DFT results

Q: What does r2SCAN meta-GGA give for the (11-1) surface of AgAlSeS (space group Cc)?
A: The surface energy is 0.47 J m-2.

Q: What does r2SCAN meta-GGA give for the (100) surface plane of orthorhombic CaLu2O4 (space group Pnma)?
A: The surface energy is 1.21 J m-2.

Q: What does r2SCAN meta-GGA give for a neutral N vacancy defect in cubic AlTi3N4 (space group Pm-3m) (N-rich)?
A: The ΔEf is 2.63 eV.

Q: What does r2SCAN+rVV10 give for Ag3Bi8S13 (space group C2/m)?
A: The crystal elongation from the Wulff construction is 1.21, the flatness of the equilibrium crystal shape is 1.01, the relative area of the most exposed facet family in the Wulff construction is 32 %, the weighted surface energy of the Wulff shape is 0.463 J m-2, the E_form (5 nm NP) is -0.266 eV/atom and the sphericity of the equilibrium crystal shape is 0.92.

Task: estimate the DFT (PBEsol) result for the (001) surface plane of tetragonal BaCu2O2 (space group I4_1/amd).
Answer: surface energy 0.72 J m-2

Task: estimate the HSE06 hybrid DFT result for trigonal SrCa2O3 (space group P-3m1).
Answer: magnetic moment per atom 0.00 μB/atom

Task: estimate the r2SCAN meta-GGA result for Mg2GaCr3S8 (space group R-3m).
Answer: largest atomic magnetic moment 2.78 Bohr magnetons, magnetisation μ0M 0.00 T and energy gain of the FM state over the most stable alternative spin configuration -9 meV per magnetic atom

Q: What does r2SCAN meta-GGA give for Zr3N4 (space group Pnma) (no spin)?
A: The cell volume per atom is 11.8 Å³ per atom.
In the lab, Zr3N4 (I-43d) shows a volume of 10.94 Å³/atom (diffraction).